Simulation summary

We ran LAK on MgPd2In (Fm-3m) and found that its V/N is 17.7 A^3/atom.
We ran MACE-MPA-0 (machine-learned potential) on CoAlF6 (R-3, No. 148) and found that its V/N is 13.0 A^3/atom.
As measured, Cu2PbO2 (C2/c) has a volume of 15.08 Å³/atom (diffraction). We ran TM on Cu2PbO2 (I41/amd, No. 141) and found that its V/N is 14.6 A^3/atom.
When B7P2As3Sb2 (R3m) is calculated with PBEsol0, the V/N is 14.0 A^3/atom.
When CsLiZrF6 (P312) is calculated with PET-MAD-S 1.6 (machine-learned potential), the V/N is 18.5 A^3/atom.
We ran r2SCAN+SOC on W4Nb2TaTi (C2/m, No. 12) and found that its V/N is 16.6 A^3/atom.
When Nb2HfO7 (Pa-3, No. 205) is calculated with PET-MAD-S 1.6+D3(BJ) (machine-learned potential), the V/N is 19.0 A^3/atom.
We ran MACE-MPA-0 (machine-learned potential) on Sn2Sc6N (P-3m1, No. 164) and found that its V/N is 20.3 A^3/atom.
We ran HISS on Cd2HgBe2S5 (R3m) and found that its V/N is 20.6 A^3/atom.
When CaSrCs2I2Br4 (I4/mmm, No. 139) is calculated with r2SCAN, the V/N is 43.1 A^3/atom.
We ran HSE06 on AuAg2Li3F6 (C2/m, No. 12) and found that its V/N is 12.4 A^3/atom.
When GaInSc2N4 (C2/m, No. 12) is calculated with r2SCAN+SOC, the V/N is 11.2 A^3/atom.
We ran r2SCAN on FeLaBaO4 (I4mm, No. 107) and found that its V/N is 14.7 A^3/atom.
When Ti3Ge (I4/mmm, No. 139) is calculated with WC, the V/N is 15.7 A^3/atom.
When Cu2RuSc3 (P4/mmm, No. 123) is calculated with PBEsol, the V/N is 16.4 A^3/atom.
When CaS3 (Aea2) is calculated with PBEsol, the V/N is 21.3 A^3/atom.
When IrAg2Cu3 (P2/m) is calculated with r2SCAN+rVV10, the V/N is 13.6 A^3/atom.
When CdZnMg3 (Imm2, No. 44) (at 1 GPa) is calculated with HSEsol, the V/N is 20.3 A^3/atom.
We ran PET-OMat-S (machine-learned potential) on Cd3HgSe4 (P-43m, No. 215) and found that its V/N is 30.1 A^3/atom.
We ran LDA on ZnCd2MgO4 (Pm, No. 6) and found that its V/N is 13.5 A^3/atom.
When BiVNb2 (P4/mmm, No. 123) is calculated with r2SCAN, the V/N is 18.6 A^3/atom.
When ZrS2 (P63mc) is calculated with r2SCAN+D3(BJ), the V/N is 23.0 A^3/atom.
Measurements on unstrained AlWO4 (C2/m) find a volume of 9.78 Å³/atom (diffraction). We ran HSE06 on AlWO4 (Cmmm, No. 65) (+3.6% biaxial strain in the (010) plane) and found that its V/N is 10.4 A^3/atom.
When LiMgHgBi (F-43m) is calculated with PET-OMat-S (machine-learned potential), the V/N is 23.2 A^3/atom.